First-principles data

formula; space group; case; experiment; method; remark; result
Ge4Te3S; R-3m; temperature: 300; -; Boltzmann equation in r2SCAN+rVV10; -; "average lattice thermal conductivity at 300 K from the Boltzmann transport equation with r2SCAN 2.76 W/m-K; 300 K lattice thermal conductivity (LTC) in the lowest-κ direction from r2SCAN Boltzmann transport calculations 0.59 W/m-K; anisotropy factor κ_lat(max)/κ_lat(min) at T = 300 K from the BTE with the r2SCAN meta-GGA 6.47; average phonon linewidth-to-frequency ratio at 300 K from the Boltzmann transport equation with r2SCAN 2.23 %; ratio of coherence conductivity κ_c to total lattice thermal conductivity κ_L at 300 K (BTE with the r2SCAN functional) 7.03 %"
Al2SiSe; I-42d; temperature: 300, grain: 20; -; Boltzmann equation in r2SCAN+rVV10; -; "average lattice thermal conductivity at 300 K from the Boltzmann transport equation with r2SCAN 18.69 W/m-K; 300 K lattice thermal conductivity (LTC) in the lowest-κ direction from r2SCAN Boltzmann transport calculations 17.89 W/m-K; anisotropy factor κ_lat(max)/κ_lat(min) at T = 300 K from the BTE with the r2SCAN meta-GGA 1.07; average phonon linewidth-to-frequency ratio at 300 K from the Boltzmann transport equation with r2SCAN 0.79 %; ratio of coherence conductivity κ_c to total lattice thermal conductivity κ_L at 300 K (BTE with the r2SCAN functional) 0.77 %; orientationally averaged lattice contribution to the thermal conductivity for a crystallite size of 20 nm at 300 K (vdW-corrected r2SCAN) 4.18 W/m-K"
SnBaGeSbAs; No. 77; temperature: 300; -; Boltzmann equation in r2SCAN; -; "average lattice thermal conductivity at 300 K from the Boltzmann transport equation with r2SCAN 0.45 W/m-K; 300 K lattice thermal conductivity (LTC) in the lowest-κ direction from r2SCAN Boltzmann transport calculations 0.43 W/m-K; anisotropy factor κ_lat(max)/κ_lat(min) at T = 300 K from the BTE with the r2SCAN meta-GGA 1.09; average phonon linewidth-to-frequency ratio at 300 K from the Boltzmann transport equation with r2SCAN 3.02 %; ratio of coherence conductivity κ_c to total lattice thermal conductivity κ_L at 300 K (BTE with the r2SCAN functional) 28.54 %"
LiInSb4; F222; temperature: 300; -; Boltzmann equation in r2SCAN+rVV10; -; "average lattice thermal conductivity at 300 K from the Boltzmann transport equation with r2SCAN 3.03 W/m-K; 300 K lattice thermal conductivity (LTC) in the lowest-κ direction from r2SCAN Boltzmann transport calculations 1.10 W/m-K; anisotropy factor κ_lat(max)/κ_lat(min) at T = 300 K from the BTE with the r2SCAN meta-GGA 4.21; average phonon linewidth-to-frequency ratio at 300 K from the Boltzmann transport equation with r2SCAN 1.82 %; ratio of coherence conductivity κ_c to total lattice thermal conductivity κ_L at 300 K (BTE with the r2SCAN functional) 1.06 %"
Cd3Hg3TlGeSb3Se12; No. 146; temperature: 300; -; Boltzmann equation in r2SCAN+rVV10; -; "average lattice thermal conductivity at 300 K from the Boltzmann transport equation with r2SCAN 0.22 W/m-K; 300 K lattice thermal conductivity (LTC) in the lowest-κ direction from r2SCAN Boltzmann transport calculations 0.20 W/m-K; anisotropy factor κ_lat(max)/κ_lat(min) at T = 300 K from the BTE with the r2SCAN meta-GGA 1.30; average frequency-normalised phonon broadening at 300 K from r2SCAN including dispersion interactions 6.4 %; wave-like tunneling fraction of the lattice thermal conductivity at 300 K from r2SCAN with van der Waals corrections 64 %"
beta-indium(II) selenide; -; temperature: 300; InSe (γ, R3m): thermal conductivity 0.76 W/(m K) (along c); Boltzmann equation in r2SCAN+rVV10; -; "average lattice thermal conductivity at 300 K from the Boltzmann transport equation with r2SCAN 8.58 W/m-K; 300 K lattice thermal conductivity (LTC) in the lowest-κ direction from r2SCAN Boltzmann transport calculations 1.66 W/m-K; lattice thermal conductivity anisotropy κ_max/κ_min at 300 K (dispersion-corrected r2SCAN) 7.2; average frequency-normalised phonon broadening at 300 K from r2SCAN including dispersion interactions 0.9 %; ratio of coherence conductivity κ_c to total lattice thermal conductivity κ_L at 300 K (BTE with the r2SCAN functional) 0.43 %"
Ga2ZnGeN4; No. 31; temperature: 300; -; Boltzmann equation in r2SCAN; -; "average lattice thermal conductivity at 300 K from the Boltzmann transport equation with r2SCAN 90.87 W/m-K; smallest principal value of the lattice thermal conductivity tensor at 300 K calculated with the r²SCAN functional 88.0 W/m-K; anisotropy factor κ_lat(max)/κ_lat(min) at T = 300 K from the BTE with the r2SCAN meta-GGA 1.08; average phonon linewidth-to-frequency ratio at 300 K from the Boltzmann transport equation with r2SCAN 0.45 %; ratio of coherence conductivity κ_c to total lattice thermal conductivity κ_L at 300 K (BTE with the r2SCAN functional) 0.29 %"
BeGa2O4; R-3; temperature: 300; -; Boltzmann equation in r2SCAN; -; "average lattice thermal conductivity at 300 K from the Boltzmann transport equation with r2SCAN 14.21 W/m-K; 300 K lattice thermal conductivity (LTC) in the lowest-κ direction from r2SCAN Boltzmann transport calculations 11.58 W/m-K; anisotropy factor κ_lat(max)/κ_lat(min) at T = 300 K from the BTE with the r2SCAN meta-GGA 1.68; average phonon linewidth-to-frequency ratio at 300 K from the Boltzmann transport equation with r2SCAN 0.74 %; ratio of coherence conductivity κ_c to total lattice thermal conductivity κ_L at 300 K (BTE with the r2SCAN functional) 3.98 %"
PtOs3SrSb12; No. 148; temperature: 300; -; Boltzmann equation in r2SCAN; -; "average lattice thermal conductivity at 300 K from the Boltzmann transport equation with r2SCAN 5.23 W/m-K; 300 K lattice thermal conductivity (LTC) in the lowest-κ direction from r2SCAN Boltzmann transport calculations 4.99 W/m-K; anisotropy factor κ_lat(max)/κ_lat(min) at T = 300 K from the BTE with the r2SCAN meta-GGA 1.14; mean relative phonon linewidth at 300 K (r2SCAN) 0.6 %; ratio of coherence conductivity κ_c to total lattice thermal conductivity κ_L at 300 K (BTE with the r2SCAN functional) 2.91 %"
BeSiN2 (beryllium silicon nitride); No. 26; temperature: 300, grain: 20; -; Boltzmann equation in r2SCAN; -; "average lattice thermal conductivity at 300 K from the Boltzmann transport equation with r2SCAN 195.37 W/m-K; 300 K lattice thermal conductivity (LTC) in the lowest-κ direction from r2SCAN Boltzmann transport calculations 141.76 W/m-K; anisotropy factor κ_lat(max)/κ_lat(min) at T = 300 K from the BTE with the r2SCAN meta-GGA 1.94; average phonon linewidth-to-frequency ratio at 300 K from the Boltzmann transport equation with r2SCAN 0.15 %; ratio of coherence conductivity κ_c to total lattice thermal conductivity κ_L at 300 K (BTE with the r2SCAN functional) 0.05 %; r2SCAN orientationally averaged lattice thermal conductivity κ_lat for 20 nm grains at 300 K 29.8 W/m-K"
Ba3LaAlTiO8; Pc; temperature: 300; -; Boltzmann equation in r2SCAN; -; "average lattice thermal conductivity at 300 K from the Boltzmann transport equation with r2SCAN 1.22 W/m-K; 300 K lattice thermal conductivity (LTC) in the lowest-κ direction from r2SCAN Boltzmann transport calculations 1.05 W/m-K; anisotropy factor κ_lat(max)/κ_lat(min) at T = 300 K from the BTE with the r2SCAN meta-GGA 1.27; mean relative phonon linewidth at 300 K (r2SCAN) 4.1 %; ratio of coherence conductivity κ_c to total lattice thermal conductivity κ_L at 300 K (BTE with the r2SCAN functional) 34.49 %"
ZrSn2O6; Cmmm; temperature: 300; -; Boltzmann equation in r2SCAN; -; "average lattice thermal conductivity at 300 K from the Boltzmann transport equation with r2SCAN 27.10 W/m-K; smallest principal value of the lattice thermal conductivity tensor at 300 K calculated with the r²SCAN functional 22.0 W/m-K; anisotropy factor κ_lat(max)/κ_lat(min) at T = 300 K from the BTE with the r2SCAN meta-GGA 1.69; average phonon linewidth-to-frequency ratio at 300 K from the Boltzmann transport equation with r2SCAN 1.10 %"
zinc blende aluminium nitride; -; temperature: 300, grain: 20; AlN (wurtzite, P63mc): thermal conductivity 2.85 W/(cm K) (300 K, highest measured value); Boltzmann equation in r2SCAN+rVV10; -; "average lattice thermal conductivity at 300 K from the Boltzmann transport equation with r2SCAN 321.34 W/m-K; 300 K lattice thermal conductivity (LTC) in the lowest-κ direction from r2SCAN Boltzmann transport calculations 321.34 W/m-K; anisotropy factor κ_lat(max)/κ_lat(min) at T = 300 K from the BTE with the r2SCAN meta-GGA 1.00; average phonon linewidth-to-frequency ratio at 300 K from the Boltzmann transport equation with r2SCAN 0.20 %; ratio of coherence conductivity κ_c to total lattice thermal conductivity κ_L at 300 K (BTE with the r2SCAN functional) 1.00 %; orientationally averaged lattice contribution to the thermal conductivity for a crystallite size of 20 nm at 300 K (vdW-corrected r2SCAN) 41.7 W/m-K"
CrVO4-type vanadium(III) orthophosphate; -; temperature: 300; -; Boltzmann equation in r2SCAN; without scattering by spins; "average lattice thermal conductivity at 300 K from the Boltzmann transport equation with r2SCAN 21.41 W/m-K; smallest principal value of the lattice thermal conductivity tensor at 300 K calculated with the r²SCAN functional 18.2 W/m-K; anisotropy factor κ_lat(max)/κ_lat(min) at T = 300 K from the BTE with the r2SCAN meta-GGA 1.42"
Al3GaN4; No. 186; temperature: 300; -; Boltzmann equation in r2SCAN; -; "average lattice thermal conductivity at 300 K from the Boltzmann transport equation with r2SCAN 128.97 W/m-K; smallest principal value of the lattice thermal conductivity tensor at 300 K calculated with the r²SCAN functional 127 W/m-K; anisotropy factor κ_lat(max)/κ_lat(min) at T = 300 K from the BTE with the r2SCAN meta-GGA 1.04; average phonon linewidth-to-frequency ratio at 300 K from the Boltzmann transport equation with r2SCAN 0.25 %; ratio of coherence conductivity κ_c to total lattice thermal conductivity κ_L at 300 K (BTE with the r2SCAN functional) 0.24 %"
sulvanite-type Cu3VTe4; P-43m; temperature: 300, grain: 50; -; Boltzmann equation in r2SCAN+rVV10; -; "average lattice thermal conductivity at 300 K from the Boltzmann transport equation with r2SCAN 6.87 W/m-K; 300 K lattice thermal conductivity (LTC) in the lowest-κ direction from r2SCAN Boltzmann transport calculations 6.87 W/m-K; anisotropy factor κ_lat(max)/κ_lat(min) at T = 300 K from the BTE with the r2SCAN meta-GGA 1.00; average phonon linewidth-to-frequency ratio at 300 K from the Boltzmann transport equation with r2SCAN 0.76 %; ratio of coherence conductivity κ_c to total lattice thermal conductivity κ_L at 300 K (BTE with the r2SCAN functional) 0.74 %; orientationally averaged lattice contribution to the thermal conductivity for a crystallite size of 50 nm at 300 K (vdW-corrected r2SCAN) 2.5 W/m-K"
CdSb2O4; No. 135; temperature: 300; -; Boltzmann equation in r2SCAN; -; "average lattice thermal conductivity at 300 K from the Boltzmann transport equation with r2SCAN 2.02 W/m-K; 300 K lattice thermal conductivity (LTC) in the lowest-κ direction from r2SCAN Boltzmann transport calculations 1.71 W/m-K; anisotropy factor κ_lat(max)/κ_lat(min) at T = 300 K from the BTE with the r2SCAN meta-GGA 1.55; average phonon linewidth-to-frequency ratio at 300 K from the Boltzmann transport equation with r2SCAN 3.01 %; ratio of coherence conductivity κ_c to total lattice thermal conductivity κ_L at 300 K (BTE with the r2SCAN functional) 15.32 %"
Ga12CdAg2Te20; No. 146; temperature: 300; -; Boltzmann equation in r2SCAN+rVV10; -; "average lattice thermal conductivity at 300 K from the Boltzmann transport equation with r2SCAN 0.75 W/m-K; 300 K lattice thermal conductivity (LTC) in the lowest-κ direction from r2SCAN Boltzmann transport calculations 0.72 W/m-K; anisotropy factor κ_lat(max)/κ_lat(min) at T = 300 K from the BTE with the r2SCAN meta-GGA 1.13; average frequency-normalised phonon broadening at 300 K from r2SCAN including dispersion interactions 1.9 %; wave-like tunneling fraction of the lattice thermal conductivity at 300 K from r2SCAN with van der Waals corrections 13 %"
Pd3As2Se4; C2/c; temperature: 300; -; Boltzmann equation in r2SCAN+rVV10; -; "average lattice thermal conductivity at 300 K from the Boltzmann transport equation with r2SCAN 8.69 W/m-K; 300 K lattice thermal conductivity (LTC) in the lowest-κ direction from r2SCAN Boltzmann transport calculations 1.12 W/m-K; anisotropy factor κ_lat(max)/κ_lat(min) at T = 300 K from the BTE with the r2SCAN meta-GGA 12.35; average phonon linewidth-to-frequency ratio at 300 K from the Boltzmann transport equation with r2SCAN 0.67 %; ratio of coherence conductivity κ_c to total lattice thermal conductivity κ_L at 300 K (BTE with the r2SCAN functional) 1.71 %"
ScCuTe2; No. 156; temperature: 300; -; Boltzmann equation in r2SCAN; -; "average lattice thermal conductivity at 300 K from the Boltzmann transport equation with r2SCAN 3.67 W/m-K; 300 K lattice thermal conductivity (LTC) in the lowest-κ direction from r2SCAN Boltzmann transport calculations 3.09 W/m-K; anisotropy factor κ_lat(max)/κ_lat(min) at T = 300 K from the BTE with the r2SCAN meta-GGA 1.29; average phonon linewidth-to-frequency ratio at 300 K from the Boltzmann transport equation with r2SCAN 2.75 %; ratio of coherence conductivity κ_c to total lattice thermal conductivity κ_L at 300 K (BTE with the r2SCAN functional) 2.73 %"
TlCuZrSe3; Cmcm; temperature: 300; thermal conductivity 1.15 W/(m K) (295 K); Boltzmann equation in r2SCAN+rVV10; -; "average lattice thermal conductivity at 300 K from the Boltzmann transport equation with r2SCAN 1.32 W/m-K; 300 K lattice thermal conductivity (LTC) in the lowest-κ direction from r2SCAN Boltzmann transport calculations 0.56 W/m-K; anisotropy factor κ_lat(max)/κ_lat(min) at T = 300 K from the BTE with the r2SCAN meta-GGA 3.56; average phonon linewidth-to-frequency ratio at 300 K from the Boltzmann transport equation with r2SCAN 3.91 %; ratio of coherence conductivity κ_c to total lattice thermal conductivity κ_L at 300 K (BTE with the r2SCAN functional) 14.19 %"
B2SeS; No. 164; temperature: 300; -; Boltzmann equation in r2SCAN+D4; -; "average lattice thermal conductivity at 300 K from the Boltzmann transport equation with r2SCAN 86.11 W/m-K; average frequency-normalised phonon broadening at 300 K from r2SCAN including dispersion interactions 0.2 %; ratio of coherence conductivity κ_c to total lattice thermal conductivity κ_L at 300 K (BTE with the r2SCAN functional) 0.00 %"
AlAsO4 (aluminum orthoarsenate); No. 65; temperature: 300, grain: 20; -; Boltzmann equation in r2SCAN; -; "average lattice thermal conductivity at 300 K from the Boltzmann transport equation with r2SCAN 49.57 W/m-K; 300 K lattice thermal conductivity (LTC) in the lowest-κ direction from r2SCAN Boltzmann transport calculations 27.02 W/m-K; anisotropy factor κ_lat(max)/κ_lat(min) at T = 300 K from the BTE with the r2SCAN meta-GGA 2.53; average phonon linewidth-to-frequency ratio at 300 K from the Boltzmann transport equation with r2SCAN 0.80 %; ratio of coherence conductivity κ_c to total lattice thermal conductivity κ_L at 300 K (BTE with the r2SCAN functional) 1.00 %; r2SCAN orientationally averaged lattice thermal conductivity κ_lat for 20 nm grains at 300 K 14.4 W/m-K"
AlGaSb2; No. 115; temperature: 300; -; Boltzmann equation in r2SCAN+rVV10; -; "average lattice thermal conductivity at 300 K from the Boltzmann transport equation with r2SCAN 42.01 W/m-K; 300 K lattice thermal conductivity (LTC) in the lowest-κ direction from r2SCAN Boltzmann transport calculations 39.04 W/m-K; anisotropy factor κ_lat(max)/κ_lat(min) at T = 300 K from the BTE with the r2SCAN meta-GGA 1.11; average frequency-normalised phonon broadening at 300 K from r2SCAN including dispersion interactions 0.4 %; ratio of coherence conductivity κ_c to total lattice thermal conductivity κ_L at 300 K (BTE with the r2SCAN functional) 0.20 %"
Mg2SeS; No. 115; temperature: 300; -; Boltzmann equation in r2SCAN; -; "average lattice thermal conductivity at 300 K from the Boltzmann transport equation with r2SCAN 20.85 W/m-K; smallest principal value of the lattice thermal conductivity tensor at 300 K calculated with the r²SCAN functional 17.8 W/m-K; anisotropy factor κ_lat(max)/κ_lat(min) at T = 300 K from the BTE with the r2SCAN meta-GGA 1.26; average phonon linewidth-to-frequency ratio at 300 K from the Boltzmann transport equation with r2SCAN 0.70 %; ratio of coherence conductivity κ_c to total lattice thermal conductivity κ_L at 300 K (BTE with the r2SCAN functional) 0.33 %"
Nb3Ta5O12; No. 148; temperature: 300, grain: 50; -; Boltzmann equation in r2SCAN; -; "average lattice thermal conductivity at 300 K from the Boltzmann transport equation with r2SCAN 11.04 W/m-K; 300 K lattice thermal conductivity (LTC) in the lowest-κ direction from r2SCAN Boltzmann transport calculations 10.87 W/m-K; anisotropy factor κ_lat(max)/κ_lat(min) at T = 300 K from the BTE with the r2SCAN meta-GGA 1.02; average phonon linewidth-to-frequency ratio at 300 K from the Boltzmann transport equation with r2SCAN 0.78 %; ratio of coherence conductivity κ_c to total lattice thermal conductivity κ_L at 300 K (BTE with the r2SCAN functional) 2.70 %; r2SCAN orientationally averaged lattice thermal conductivity κ_lat for 50 nm grains at 300 K 3.4 W/m-K"
HfCu3Te3I; No. 160; temperature: 300; -; Boltzmann equation in r2SCAN+rVV10; -; "average lattice thermal conductivity at 300 K from the Boltzmann transport equation with r2SCAN 1.03 W/m-K; 300 K lattice thermal conductivity (LTC) in the lowest-κ direction from r2SCAN Boltzmann transport calculations 0.86 W/m-K; anisotropy factor κ_lat(max)/κ_lat(min) at T = 300 K from the BTE with the r2SCAN meta-GGA 1.60; average phonon linewidth-to-frequency ratio at 300 K from the Boltzmann transport equation with r2SCAN 4.59 %; ratio of coherence conductivity κ_c to total lattice thermal conductivity κ_L at 300 K (BTE with the r2SCAN functional) 7.25 %"
Mg18O19; No. 164; temperature: 300; -; Boltzmann equation in r2SCAN; -; "average lattice thermal conductivity at 300 K from the Boltzmann transport equation with r2SCAN 30.40 W/m-K; mean relative phonon linewidth at 300 K (r2SCAN) 0.8 %; ratio of coherence conductivity κ_c to total lattice thermal conductivity κ_L at 300 K (BTE with the r2SCAN functional) 8.08 %"
Rb3TlRe4Te10; R3; temperature: 300; -; Boltzmann equation in r2SCAN+rVV10; -; "average lattice thermal conductivity at 300 K from the Boltzmann transport equation with r2SCAN 0.19 W/m-K; 300 K lattice thermal conductivity (LTC) in the lowest-κ direction from r2SCAN Boltzmann transport calculations 0.19 W/m-K; anisotropy factor κ_lat(max)/κ_lat(min) at T = 300 K from the BTE with the r2SCAN meta-GGA 1.01; average frequency-normalised phonon broadening at 300 K from r2SCAN including dispersion interactions 5.5 %; wave-like tunneling fraction of the lattice thermal conductivity at 300 K from r2SCAN with van der Waals corrections 63 %"
zircon-type yttrium orthoarsenate; No. 141; temperature: 300; -; Boltzmann equation in r2SCAN; -; "average lattice thermal conductivity at 300 K from the Boltzmann transport equation with r2SCAN 13.28 W/m-K; 300 K lattice thermal conductivity (LTC) in the lowest-κ direction from r2SCAN Boltzmann transport calculations 11.09 W/m-K; anisotropy factor κ_lat(max)/κ_lat(min) at T = 300 K from the BTE with the r2SCAN meta-GGA 1.59; average phonon linewidth-to-frequency ratio at 300 K from the Boltzmann transport equation with r2SCAN 1.22 %; ratio of coherence conductivity κ_c to total lattice thermal conductivity κ_L at 300 K (BTE with the r2SCAN functional) 3.27 %"
BeZnTe2; No. 122; temperature: 300; -; Boltzmann equation in r2SCAN+rVV10; -; "average lattice thermal conductivity at 300 K from the Boltzmann transport equation with r2SCAN 16.78 W/m-K; lattice thermal conductivity along the least conductive direction at 300 K (dispersion-corrected r2SCAN) 15.9 W/m-K; anisotropy factor κ_lat(max)/κ_lat(min) at T = 300 K from the BTE with the r2SCAN meta-GGA 1.08; average phonon linewidth-to-frequency ratio at 300 K from the Boltzmann transport equation with r2SCAN 0.51 %; ratio of coherence conductivity κ_c to total lattice thermal conductivity κ_L at 300 K (BTE with the r2SCAN functional) 0.85 %"
PtRh3Y3LaSbTe3; No. 160; temperature: 300; -; Boltzmann equation in r2SCAN+rVV10; -; "average lattice thermal conductivity at 300 K from the Boltzmann transport equation with r2SCAN 1.83 W/m-K; 300 K lattice thermal conductivity (LTC) in the lowest-κ direction from r2SCAN Boltzmann transport calculations 1.80 W/m-K; anisotropy factor κ_lat(max)/κ_lat(min) at T = 300 K from the BTE with the r2SCAN meta-GGA 1.05; average phonon linewidth-to-frequency ratio at 300 K from the Boltzmann transport equation with r2SCAN 1.50 %; ratio of coherence conductivity κ_c to total lattice thermal conductivity κ_L at 300 K (BTE with the r2SCAN functional) 8.19 %"